Computed values

Formula, Symmetry, System, Theory, Remark, Result, lab value
half-Heusler TiCoAs, F-43m, at 2.5 GPa, PBEsol, -, lattice parameter along the a axis 5.513 Å; theoretical density 7.202 g/cm³; average nearest-neighbor distance ⟨d_NN⟩ 2.387 Å; shortest Co nearest-neighbour distance 2.387 Å; longest Co–X distance (X = first-shell neighbor) 2.387 Å; (V − V_0)/V_0 -1.317 %, -
trigonal PbSiGe2, P3m1, -, r²SCAN, -, electronic density of states near the Fermi level (within about 0.2 eV) 0.099 states/eV per atom, -
Bi2Te3, -, "sheet, +1% biaxial strain in its plane", PBE, -, "elastic strain energy 1.338 meV/atom; average in-plane stress σ_2D (+ tensile, − compressive) 0.648 N/m", -
trigonal WMoSi2C4, P3m1, +0.5% (0001) biaxial strain, PET-OMAD-S (machine-learned potential), -, elastic strain energy 0.664 meV/atom; direction-averaged in-plane stress σ_ip (positive for tension) 1.867 GPa, -
trigonal TiNb2CN2, P3m1, -, SevenNet-l3i5 (machine-learned potential), -, G_VRH 118.9 GPa; E_VRH 310.1 GPa; C11 410.8 GPa; C12 169.1 GPa; C13 205.1 GPa; C33 396.1 GPa, -
tetragonal Ga3InN4, I4/mmm, keeping the Sc3InN4 lattice, AM05, doubtful, electronic density of states near the Fermi level (within about 0.2 eV) 0.077 states/eV per atom, -
rhombohedral La2MnFeO6, R-3, [0001] axis strained uniaxially by +2%, PBE, not the ground state, magnetization M 0.1 Bohr magnetons per atom, -
AlN, Fm-3m, -, GW (G₀W₀@PBE), -, computed minimum direct band gap 7.426 eV, "AlN (F-43m): smallest direct gap 5.93 eV (film, spectroscopic ellipsometry)"
cubic cesium auride (CsAu), Pm-3m, [111] axis strained uniaxially by -0.75%, optB88-vdW, -, electron effective mass m* 0.22 mₑ, -
orthorhombic CoZrN2Cl, F222, +2.4% (001) biaxial strain, MACE-MPA-0 (machine-learned potential), doubtful, elastic strain energy 4.370 meV/atom; direction-averaged in-plane stress σ_ip (positive for tension) 1.630 GPa, -
monoclinic MnFe3, C2/m, at 2 GPa, PBE, doubtful, lattice parameter along the a axis 8.283 Å; b-axis lattice constant 2.475 Å; cell parameter along the c axis 4.344 Å; theoretical density 8.413 g/cm³; average nearest-neighbor distance ⟨d_NN⟩ 2.475 Å; shortest Fe nearest-neighbour distance 2.475 Å, -
rhombohedral BiFeO3, R3c, at 10 GPa, HSE06, -, magnetization M 0.0 Bohr magnetons per atom, "BiFeO3 (perovskite): saturation moment per atom 0.01 μB (in a saturating field, 5 K, weak ferromagnetism of canted antiferromagnet, epitaxial film, SQUID magnetometry)"
GeSi2N4, Pm, -, PBEsol, -, volume 11 A^3/atom, -
NbSSe, P-3m1, -, LDA, -, electronic density of states near the Fermi level (within about 0.2 eV) 0.891 states/eV per atom, -
cubic boron phosphide, -, -, HSE06@PBE, -, computed band gap 2.0 eV, band gap 2.1 eV (indirect)
K4ZnP2, C2221, -, HSE06@PBE, -, computed minimum direct band gap 1.823 eV, -